Calculated properties

[MACE-MPA-0 (machine-learned potential)] cobalt aluminide in P3m1, No. 156: volume = 13 Å3/atom
[TPSS] Ru5Ni in P-6m2, No. 187: volume = 13 Å3/atom
[TPSS] Cs2TiBr3I3 in R3m: volume = 43 Å3/atom
[GGA-PBE] In7Sb5As2 in R3m: volume = 35 Å3/atom
[PET-OMat-S (machine-learned potential)] Ag4AlVO6 in F222, No. 22, +3% [010] uniaxial strain: volume = 13 Å3/atom
[GGA-PBE] NdAuAl4Ge2 in R-3m, No. 166: volume = 21 Å3/atom
[GGA-PBEsol] lutetium fluoride in P-3c1, No. 165, +3.6% [0001] uniaxial strain: volume = 11 Å3/atom
[GGA-PBEsol] MnP-type nickel monosilicide, +2.4% (001) biaxial strain: volume = 12 Å3/atom; vs lab value: unstrained NiSi (Pnma): volume 12.10 Å³/atom (diffraction)